PBE gives the neutral C_i defect in WSi2 (tungsten disilicide) (space group Immm) (biaxially strained by -0.5% in the (100) plane, cell of 27 atoms) a DOS near EF (about ±0.4 eV) of 0.163 states/eV per atom.
LDA predicts that Nb2CN (space group P-6m2) has a DOS near EF (about ±0.4 eV) of 0.477 states/eV per atom.
LDA predicts that a neutral Ge-on-Zr antisite (next to 4 Ge, 4 S and 1 Se) in Zr2Ge2SeS (space group P4mm) (24-atom cell) has a DOS near EF (about ±0.4 eV) of 0.165 states/eV per atom.
PBE gives FePtAs (space group P-62m) a DOS near EF (about ±0.4 eV) of 0.998 states/eV per atom, a spin polarisation in the vicinity of the Fermi level of -58.99 % and a largest atomic spin magnetic moment of 2.674 μ_B.
PBEsol gives Y2AlSnSi2 (space group P-1) a DOS near EF (about ±0.4 eV) of 0.407 states/eV per atom.
In the lab, Mg2Pr (Fd-3m) shows an ordered moment of 2 μB (for Pr, neutron powder diffraction). r²SCAN gives C15 Mg2Pr a DOS near EF (about ±0.4 eV) of 1.660 states/eV per atom, a spin polarisation in the vicinity of the Fermi level of 55.68 % and a largest atomic spin magnetic moment of 2.222 μ_B.
PBEsol gives CuAg3 (space group Pm-3m) a DOS near EF (about ±0.4 eV) of 0.294 states/eV per atom, a polycrystalline shear modulus in the Voigt-Reuss-Hill approximation of 43.34 GPa, a Hill Young's modulus EH of 116.9 GPa, an alloy formation energy referenced to the Fm-3m phases of silver and copper of 75.60 meV/atom, a ν_VRH of 0.349 and a longitudinal sound velocity vl (polycrystalline) of 4.231 km s⁻¹.
PBEsol predicts that hcp Ir (space group P63/mmc) has a DOS near EF (about ±0.4 eV) of 1.146 states/eV per atom.
PBEsol gives ReRuB4 (space group P-6m2) a DOS near EF (about ±0.4 eV) of 0.199 states/eV per atom.
r²SCAN gives Ta substituting for Zr (site 1 of 2) in Hf2Zr3CN4 (space group R-3m) (11.1% Ta) a DOS near EF (about ±0.4 eV) of 0.296 states/eV per atom.
PBEsol predicts that As substituting for P (3-fold site) in MoNiP (space group P-62m) (11.1% As) has a DOS near EF (about ±0.4 eV) of 0.662 states/eV per atom.
r²SCAN predicts that the neutral O_i defect in ordered Sn0.1Ge0.9 (space group Cm) (30-atom simulation cell) has a DOS near EF (about ±0.4 eV) of 0.036 states/eV per atom.